Simulation summary

Calculations on CsZnGaAs2 in Pnma, no. 62 with HSE06+D3 yield an E_f of -0.47 eV atom⁻¹. With r2SCAN+rVV10, we obtain for MgInN2 in I-42d a calculated bandgap of 0.00 eV. With r2SCAN+U, we obtain for Cu3TaO4 in I23, no. 197 a calculated bandgap of 2.04 eV. With r2SCAN with independent particles and HSE06's gap, we obtain for In5Ta5O4(CN2)F20 in P4/nmm (gap: HSE06, wavelength: 589, thickness: 500) a polarization anisotropy of the absorption onset of 0.75 eV, a linear absorption coefficient at a wavelength of 589 nm of 0.00 per μm, a photovoltaic efficiency limit for an absorber thickness of 500 nm of 0.0 %, an ion-clamped dielectric constant within the independent-particle approximation (IPA) of 2.92 and a constringence of 16.7. Calculations on a (211)-oriented CuTe surface in Fm-3m, no. 225 with r2SCAN+rVV10 yield a surface formation energy of 0.32 J/m². With r2SCAN+rVV10, we obtain for the (30-1) surface of Mg2Cd2Te3Se in C2 a surface formation energy of 0.45 J/m². With r2SCAN meta-GGA, we obtain for CaGdTiTaO7 in Imma, no. 74 an elastic shear modulus of 107 GPa and a Young's modulus of 267 GPa. In the lab, ZnGeAs2 (I-42d) shows a band gap of 1.15 eV. Calculations on chalcopyrite ZnGeAs2 in I-42d, no. 122 with DD-r2SCANH with spin-orbit coupling yield a calculated bandgap of 0.86 eV.